| formula | space group | theory | r2SCAN+SOC band gap [eV] | experimental value |
|---|---|---|---|---|
| orthorhombic Y2W3O12 | Pbcn | r²SCAN + SOC | 5.07 | - |
| matlockite-type bismuth oxyiodide | - | r²SCAN + SOC | 1.52 | band gap 1.86 eV |
| Rb2AgAuCl6 | I4/mmm | r²SCAN + SOC | 0.34 | - |
| orthorhombic Cs2AgVSe4 | Fddd | r²SCAN + SOC | 1.32 | - |
| monoclinic AgZrO(AsO4) | C2/c | r²SCAN + SOC | 2.56 | - |
| orthorhombic Ga2SnO4 | Ama2 | r²SCAN + SOC | 3.47 | - |
| tetragonal ZnBe3O4 | I-42m | r²SCAN + SOC | 5.16 | - |
| monoclinic C16H18O8Zn | C2 | r²SCAN + SOC | 4.07 | - |
| monoclinic Ba2CuGaS4 | P21/m | r²SCAN + SOC | 1.72 | - |
| monoclinic TlBiP2Se6 | P21/c | r²SCAN + SOC | 1.13 | band gap 1.27 eV (powder, 295 K, diffuse reflectance) |
| monoclinic cesium tetrabromozincate | P21/m | r²SCAN + SOC | 4.32 | - |
| triclinic IrICl2 | P-1 | r²SCAN + SOC | 1.63 | - |
| orthorhombic SrLaCuS3 | Cmcm | r²SCAN + SOC | 1.68 | SrLaCuS3 (alloy, Pnma): band gap 1.86 eV (diffuse reflectance) |
| monoclinic KLa5V2O13 | C2/m | r²SCAN + SOC | 3.27 | - |
| tetragonal K2OsO2Cl4 | I4/mmm | r²SCAN + SOC | 1.97 | - |
| monoclinic Li4TiSnO6 | C2 | r²SCAN + SOC | 3.71 | - |
| monoclinic C2H10MoN2O10S2 | C2/c | r²SCAN + SOC | 3.14 | - |
| monoclinic C10H6ClNO | P21/c | r²SCAN + SOC | 2.58 | - |
| orthorhombic Sr3NbAs3O | Pnma | r²SCAN + SOC | 1.45 | - |
| monoclinic C8H10N4Se2 | C2/c | r²SCAN + SOC | 2.25 | - |
| hexagonal LiBeSb | P63mc | r²SCAN + SOC | 0.94 | - |
| SrBiBS4 | P21/m | r²SCAN + SOC | 1.58 | - |
| monoclinic barium orthotitanate | - | r²SCAN + SOC | 4.80 | - |
| C14H12BBrF4O2 | P-1 | r²SCAN + SOC | 3.96 | - |
| monoclinic BiPCl | C2/m | r²SCAN + SOC | 0.12 | - |
| tetragonal Rb3KTe2 | P-4m2 | r²SCAN + SOC | 2.19 | - |
| trigonal HgVAsO6 | P312 | r²SCAN + SOC | 1.08 | - |
| rhombohedral Rb3Tl3CaBr8 | R-3m | r²SCAN + SOC | 3.69 | - |
| scheelite-type sodium perrhenate | - | r²SCAN + SOC | 4.01 | - |
| NaCu2PaCl8 | P-1 | r²SCAN + SOC | 0.52 | - |
| KNpO4 | P21/c | r²SCAN + SOC | 1.09 | - |
| Ba2NH | R-3m | r²SCAN + SOC | 1.34 | - |